With r2SCAN, we obtain for germanium a computed lowest direct band-gap energy E_dir of 0.307 eV.

With HSE12, we obtain for SrGeBr6 in Fm-3m a computed lowest direct band-gap energy E_dir of 1.719 eV.

With HSE06+D3, we obtain for trigonal ordered Ga₀.₈₇₅Al₀.₁₂₅Se₀.₆₂₅S₀.₃₇₅ in No. 156 ((0001)-plane biaxial strain: +2.25%) a computed lowest direct band-gap energy E_dir of 1.715 eV, a strain energy Es of 9.377 meV per atom and a direction-averaged in-plane stress σip (positive for tension) of 2.614 GPa.

With CAM-B3LYP, we obtain for monoclinic Sn₂ZrS₄Se₂ in No. 8 (under uniaxial strain of +2.4% in the [010] direction) a computed lowest direct band-gap energy E_dir of 4.326 eV.

Calculations on orthorhombic TaY₂N₃O in No. 71 with r2SCAN+D3(BJ) yield a computed lowest direct band-gap energy E_dir of 0.563 eV.

With HSE06+D3, we obtain for carbon dioxide-III a computed lowest direct band-gap energy E_dir of 8.761 eV and a hole eff. mass (directional harmonic avg.) of 3.044 m_0.

With r2SCAN, we obtain for Ga2O3 in Ia-3 a computed lowest direct band-gap energy E_dir of 3.276 eV. Measurements on Ga2O3 (β, C2/m) find a smallest direct gap of 4.9 eV (ARPES).

With HSE06, we obtain for orthorhombic IrTaO₄ in No. 31 a computed lowest direct band-gap energy E_dir of 0.674 eV.

With LDA, we obtain for trigonal Cs₆OSe₂ in No. 164 (in the unit cell of Rb₆OSe₂) a computed lowest direct band-gap energy E_dir of 2.244 eV.

Calculations on orthorhombic SnHgAu₂S₂Te₂ in No. 42 with r2SCAN (remark: doubtful: the gap is so narrow that the bands may be crossed or inverted) yield a computed lowest direct band-gap energy E_dir of 0.046 eV.

With HSE06+D3(BJ), we obtain for C4Te6 in P21/c (at 2 GPa) a computed lowest direct band-gap energy E_dir of 0.591 eV.

With DD-r2SCANH, we obtain for rhombohedral carbon oxysulfide in No. 160 (under an applied pressure of 1.5 GPa) a computed lowest direct band-gap energy E_dir of 8.089 eV.

Calculations on C4H4O2 in P21 (+1% biaxial strain in the (001) plane) with DD-RSH-CAM yield a computed lowest direct band-gap energy E_dir of 7.555 eV.

With HSE06, we obtain for monoclinic ZrBaGeO₅ in No. 15 a computed lowest direct band-gap energy E_dir of 5.349 eV and a median energy of optical transitions of 11.12 eV.

Calculations on BaMgF4 in Cmcm (+3% uniaxial strain along [010]) with HSE06 yield a computed lowest direct band-gap energy E_dir of 9.099 eV, a strain energy Es of 2.098 meV per atom and a tension-positive uniaxial stress of 1.817 GPa. In the lab, unstrained BaMgF4 (Cmc21) shows an optical gap of 9.5 eV (absorption onset from transmission and excitation spectra).

Calculations on orthorhombic C₂H₄S₂ in No. 33 ([010]–[100] shear strain: +2.25%) with B3LYP (remark: doubtful: the cell may not be fully relaxed) yield a computed lowest direct band-gap energy E_dir of 3.674 eV.

With r2SCAN, we obtain for alpha-strontium metasilicate (under uniaxial strain of -1.2% in the [010] direction) a computed lowest direct band-gap energy E_dir of 5.371 eV.

With HSE06+D3, we obtain for monoclinic Ga₂Al₂In₂Te₅Se in No. 8 (uniaxial strain ∥ [010]: +4.5%, transverse dimensions constant) a computed lowest direct band-gap energy E_dir of 1.409 eV, a strain energy Es of 11.97 meV per atom and a tension-positive uniaxial stress of 2.717 GPa.

With RS-DDH, we obtain for orthorhombic silicon disulfide in No. 72 a computed lowest direct band-gap energy E_dir of 5.235 eV.

With r2SCAN+D3(BJ), we obtain for trigonal SnHfS₄ in No. 164 a computed lowest direct band-gap energy E_dir of 2.035 eV.

Calculations on trigonal SiP₂O₆F₂ in No. 147 ((0001)-plane biaxial strain: +1.5%) with LDA yield a computed lowest direct band-gap energy E_dir of 6.522 eV.

With HSE06, we obtain for cubic Ni₂GeS₄ in No. 227 ((001)-plane biaxial strain: -3%) (remark: doubtful: the cells may differ in a second way, such as a distortion that only some of them made, so their differences needn't come from the stated change) a computed lowest direct band-gap energy E_dir of 0.512 eV, a strain energy Es of -126.7 meV per atom and a direction-averaged in-plane stress σip (positive for tension) of 7.968 GPa.

Calculations on Mg3Cd2ZnSe6 in P3m1 with PBEsol0 yield a computed lowest direct band-gap energy E_dir of 2.717 eV.

Calculations on monoclinic C₂₀H₂₈Br₂O₄ in No. 14 (under an applied pressure of 4 GPa) with HSE06+D3 yield a computed lowest direct band-gap energy E_dir of 4.772 eV.